Computed values

Crystal & Space group & System & Functional & Remark & Result & measured \\
\hline
Ag₂Cr₂Se₆Ti & P3̄1m & (101̄0) facet, 10.8 Å thick film & r²SCAN & doubtful: it includes the strain energy of another functional's geometry & surface energy 0.57 J/m² & - \\
Ir2BiO6 & P-31m & (11-20) surface, 10.6 Å film & r²SCAN & not the ground state & density of states within about 0.2 eV of the Fermi level 0.369 states/eV per atom; spin polarisation near the Fermi level -18.66 %; largest spin moment on one atom 0.446 μB & - \\
InO₄W & Cmmm & neutral W vacancy (VW), periodic cell with 24 atoms & optB88-vdW & - & density of states within about 0.4 eV of the Fermi level 0.514 states/eV per atom & - \\
V8Au & I4/mmm & (100) surface, 17.7 Å film & r²SCAN+SOC & doubtful: a missing or small moment may come from starting with too little spin, or none & density of states within about 0.2 eV of the Fermi level 1.129 states/eV per atom & - \\
BaBr₂F₈ & I4̄ & neutral Ba vacancy (VBa) (8-fold site), periodic cell with 44 atoms & r²SCAN & - & mean outward shift of the defect site's first shell of neighbours 0.031 Å; largest shift of a host atom 0.159 Å & - \\
SnGe12Si3 & P3m1 & neutral Sn-on-Ge antisite (site 3 of 12), 64-atom cell, from the pure elements & LDA & doubtful: it includes the strain energy of another functional's geometry & formation energy 0.06 eV & - \\
GeSi8C & R3m & Ga substituting for Si (site 1 of 8), 1 in 32 & r²SCAN & - & substitution energy 0.63 eV & - \\
Ba₂In₂O₅ & Ima2 & S at the O position (SO) (site 2 of 3), on 1 of 20 sublattice sites & PBEsol & - & calculated widest gap near the Fermi level 0.902 eV; calculated gap between filled and empty levels 0.902 eV & Ba2In2O5 (Ima2): optical gap = 2.94 eV (at an unstated temperature, by diffuse reflectance spectroscopy, on a polycrystal) \\
Mo3SnS5Se3 & P3m1 & neutral Se-on-Mo antisite (next to 6 S), 36-atom cell & HSE12s & - & calculated gap between filled and empty levels 0.000 eV; net spin moment of the cell 0.001 μB; largest spin moment on one atom 0.021 μB & - \\
I₂PTa₂Te₇ & P1 & short dopant–dopant distance & r²SCAN+D3(BJ) & - & interaction energy of the pair (negative for attraction) -0.566 eV & - \\
PtSe₃TeTi & P3m1 & - & HSE06+D3(BJ) & - & density of states within about 0.4 eV of the Fermi level 0.262 states/eV per atom & - \\
SrCu3 & P63/mmc & - & PBEsol & - & lowest optical phonon at the zone centre (negative if imaginary) 39.02 cm⁻¹ & - \\
As₂Cd & I4₁22 & Cl at the As position (ClAs), on 1 of 16 sublattice sites & HSE06 & - & calculated gap between filled and empty levels 0.000 eV & - \\
Rh4Cu5 & I4/mmm & - & PBEsol & - & density of states within about 0.4 eV of the Fermi level 1.091 states/eV per atom & - \\
BeGeN₂ & Pna2₁ & (100) facet, 12.9 Å thick film & PBEsol & - & calculated band gap 1.41 eV & bulk BeGeN2 (Pmc21): band gap = 4.9 eV (powder, diffuse reflectance) \\
AsFrLi₂ & Pmmn & (010) facet, 7.0 Å thick film & HSE06 & - & surface energy 0.32 J/m² & - \\
B₄CaNb & - & (112̄0)-oriented film, approx. thickness 8 Å, Ba instead of the outermost Ca & PBEsol & - & density of states within about 0.2 eV of the Fermi level 0.397 states/eV per atom & - \\
Ga₄Ir₅Ru & P4/mmm & (110) facet, 8.0 Å thick film & HSE06 & - & density of states within about 0.2 eV of the Fermi level 0.406 states/eV per atom & - \\
Ti2Ni2Cu2InAl & P-4m2 & W substituting for Ti (14-fold site), 1 in 8 & r²SCAN+SOC & - & density of states within about 0.4 eV of the Fermi level 0.408 states/eV per atom & - \\
BaGePd₂ & P6₃/mmc & neutral Pd-on-Ge antisite (PdGe), periodic cell with 32 atoms & HSE06 & - & density of states within about 0.4 eV of the Fermi level 0.434 states/eV per atom & - \\
SbY₂ & I4/mmm & - & HISS+SOC & - & calculated band gap 0.00 eV & - \\
CuMnNaSe₂ & Cm & Pb at the Cu position (PbCu), on 1 of 6 sublattice sites & N12 & - & net spin moment of the cell 1 μB; largest spin moment on one atom 4.005 μB & - \\
CoPd₂ & C2/m & (100) facet, 9.7 Å thick film & r²SCAN & - & work function 4.57 eV & - \\
AlPdZr₂ & P4/mmm & - & LDA & doubtful: it includes the strain energy of another functional's geometry & formation energy -0.56 eV per atom & - \\